{"formula": "AlBP₂", "case": "2D sheet", "xc": "PBE", "electron affinity (EA) [eV]": 3.59}
{"formula": "Co2PdPtCu4", "sg": "P4mm", "case": "-0.75% biaxial strain in the (001) plane", "xc": "PBE", "magnetic moment per atom [μB/atom]": 0.47}
{"formula": "HfSnO2S2", "sg": "Cmmm", "case": "at 16 GPa", "xc": "PBE", "D(E) averaged from about 0.2 eV below to about 0.2 eV above EF [states/eV per atom]": 0.127}
{"formula": "MnFePdPt", "sg": "Pmm2", "xc": "PBEsol", "remark": "not the ground state", "atomic volume [Å³ per atom]": 13.8}
{"formula": "GaAl₄As₅", "sg": "R3m, rhombohedral", "xc": "PBEsol", "ΔHf [eV/atom]": -0.41}
{"formula": "Ga2SbBN4", "sg": "P-6m2", "case": "on the lattice of Ga2AlBN4", "xc": "rev-vdW-DF2", "D(E) averaged from about 0.2 eV below to about 0.2 eV above EF [states/eV per atom]": 0.210}
{"formula": "Ruddlesden-Popper Ba₂PbO₄", "case": "external pressure of 15 GPa", "experimental value": "Ba2PbO4 (I4/mmm) at ambient pressure: band gap 1.45 eV (powder, diffuse reflectance)", "xc": "LDA", "calculated band gap [eV]": 1.60}
{"formula": "SiGe", "sg": "R3̄m, rhombohedral", "xc": "PBE", "atomic volume [Å³ per atom]": 22.0}
{"formula": "VO₂", "sg": "Fm3̄m, cubic", "experimental value": "VO2 (II): formation enthalpy -721 kJ/mol (298 K)", "xc": "r2SCAN", "ΔHf [eV/atom]": -2.30}
{"formula": "C", "case": "2D sheet, uniaxial strain εyy = +4%, y in-plane and ⊥ shortest lattice vector", "xc": "AM05", "remark": "doubtful; without LO-TO splitting", "highest phonon wavenumber at q = 0 (without LO–TO splitting) [cm-1]": 1534}
{"formula": "SnSSe", "case": "sheet", "xc": "r2SCAN", "ΔHf [eV/atom]": -0.44}
{"formula": "CoNi₇Si₄", "sg": "P3̄m1, trigonal", "case": "external pressure of 5 GPa", "xc": "r2SCAN", "D(E) averaged from about 0.4 eV below to about 0.4 eV above EF [states/eV per atom]": 0.521}
{"formula": "TlTaO₃", "sg": "Pbcm, orthorhombic", "xc": "PBEsol", "remark": "doubtful", "atomic volume [Å³ per atom]": 17.7}
{"formula": "In3AsSb2", "sg": "I-4m2", "case": "-0.75% biaxial strain in the (100) plane", "xc": "MACE-MPA-0 (machine-learned potential)", "energy relative to the unstrained structure [meV atom⁻¹]": 0.958, "average in-plane stress (σxx + σyy)/2 (tensile > 0) [GPa]": -0.601}
{"formula": "In₂PI", "sg": "R3m, rhombohedral", "case": "external pressure of 1 GPa", "xc": "MACE-MPA-0+D3(BJ) (machine-learned potential)", "atomic volume [Å³ per atom]": 30.4}
{"formula": "LaYGa₂O₆", "sg": "R32, rhombohedral", "xc": "PBEsol", "average electron effective mass [m_0]": 0.48}
{"formula": "WSSe", "sg": "R3m, rhombohedral", "case": "external pressure of 1 GPa", "xc": "PBE+D3(BJ)", "wavenumber of the lowest-lying optical phonon at the Brillouin zone centre (negative if imaginary) [cm-1]": 203.2}
{"formula": "Mn₃FeNi₁₂", "sg": "P4/mmm, tetragonal", "case": "+3% isotropic strain within the (001) plane", "xc": "RPBE", "D(E) averaged from about 0.4 eV below to about 0.4 eV above EF [states/eV per atom]": 0.884, "spin polarization ratio near the Fermi energy [%]": -6.10, "maximum site-projected spin moment [μB]": 3.244}
{"formula": "Ru₂RhNiAl₄", "sg": "R3̄m, rhombohedral", "xc": "PBEsol", "remark": "doubtful: it includes the strain energy of another functional's geometry", "ΔHf [eV/atom]": -0.77}
{"formula": "TiSiC2", "sg": "P3m1", "case": "+1.2% biaxial strain in the (0001) plane", "xc": "PBE", "harmonic mean of the directional hole effective masses [m_0]": 0.386, "energy relative to the unstrained structure [meV atom⁻¹]": 3.106, "average in-plane stress (σxx + σyy)/2 (tensile > 0) [GPa]": 3.542}
{"formula": "Zr₃CN₂", "sg": "P3̄m1, trigonal", "xc": "PET-OMAD-S (machine-learned potential)", "remark": "without LO-TO splitting", "highest phonon wavenumber at q = 0 (without LO–TO splitting) [cm-1]": 594}
{"formula": "VZr3N4", "sg": "Cmmm", "xc": "LDA", "magnetic moment per atom [μB/atom]": 0.10}
{"formula": "Sn₃Se₄Te₂", "sg": "P3̄m1, trigonal", "case": "-2% isotropic strain within the (0001) plane", "xc": "PBE+D3(BJ)", "remark": "doubtful: the k-mesh, or the interpolation on it, may be too coarse", "D(E) averaged from about 0.2 eV below to about 0.2 eV above EF [states/eV per atom]": 0.286}
{"formula": "MgAu₄Sn", "sg": "F4̄3m, cubic", "case": "same cell size and shape as MgCu₄Sn", "xc": "PBEsol", "calculated band gap [eV]": 0.00}
{"formula": "HfZrTi₂N₄", "sg": "Cm, monoclinic", "xc": "PET-MAD-S 1.6 (machine-learned potential)", "wavenumber of the lowest-lying optical phonon at the Brillouin zone centre (negative if imaginary) [cm-1]": 141.2}
{"formula": "Ga4PN3", "sg": "P-43m", "xc": "r2SCAN", "ΔHf [eV/atom]": -0.42}
{"formula": "GeZr₂O₆", "sg": "C222, orthorhombic", "xc": "PBE", "calculated band gap [eV]": 4.48}
{"formula": "WTe2", "case": "sheet, +1.6% biaxial strain in its plane", "xc": "CHGNet 0.3.0 (machine-learned potential)", "remark": "without LO-TO splitting", "highest phonon wavenumber at q = 0 (without LO–TO splitting) [cm-1]": 177}
{"formula": "TiSiO4", "sg": "Cmmm", "case": "on the lattice of SnSiO4", "xc": "PBEsol", "harmonic mean of the directional hole effective masses [m_0]": 1.675}
{"formula": "B2 WMo", "sg": "Pm3̄m, cubic", "case": "+0.75% isotropic strain within the (001) plane", "xc": "PBE", "wavenumber of the lowest-lying optical phonon at the Brillouin zone centre (negative if imaginary) [cm-1]": 177.6}
{"formula": "Ca₂TiVO₆", "sg": "P4/mmm, tetragonal", "xc": "PBEsol", "remark": "doubtful", "D(E) averaged from about 0.2 eV below to about 0.2 eV above EF [states/eV per atom]": 0.286}
{"formula": "HfZrMo₄N₆", "sg": "P312, trigonal", "case": "+0.5% isotropic strain within the (0001) plane", "xc": "PBEsol", "atomic volume [Å³ per atom]": 10.5}